DFT results

Compound, Space group, System, Method, Remark, Result, expt.
ordered ZnS₀.₅Se₀.₅, P4̄m2, under biaxial strain of +2.4% in the (110) plane, PET-OMat-S+D3(BJ) (machine-learned potential), without LO-TO splitting, highest zone-center phonon 281 cm⁻¹, -
Te-I, -, +2.4% strain applied along the [0001] axis, rev-vdW-DF2, -, volume 34.6 Å³ per atom, unstrained Te (P3121): volume 33.94 Å³/atom (diffraction)
Cu₃In₂AlO₆, C2/m, under biaxial strain of +4.5% in the (010) plane, PBE, doubtful: it includes the strain energy of another functional's geometry, energy relative to the unstrained cell 26.83 meV/atom, -
LuGe₂, Cmmm, under biaxial strain of -1% in the (100) plane, r2SCAN, -, theoretical band gap 0.00 eV, "unstrained LuGe2 (ZrSi2 type, Cmcm): band gap 0 eV (a metal, no gap)"